Calculated properties

Pd3Cu3Au2 (space group Cmmm), -1% biaxial strain in the (001) plane; EAM (force field); energy relative to the unstrained cell: 1.083 meV/atom; mean in-plane stress, positive in tension: -1.241 GPa
RbAgSiCl₆ (space group P312), at 1 GPa; LDA; computed smallest direct gap: 2.445 eV
WAlO₄ (space group Immm); r²SCAN; volume: 10.2 Å³ per atom; vs expt.: WAlO4 (C2/m): volume = 9.78 Å³/atom (diffraction)
Zr₃S₂Se₂Te₂ (space group P3m1); r2SCAN+rVV10; density of states within about 0.2 eV of the Fermi level: 0.182 states/eV per atom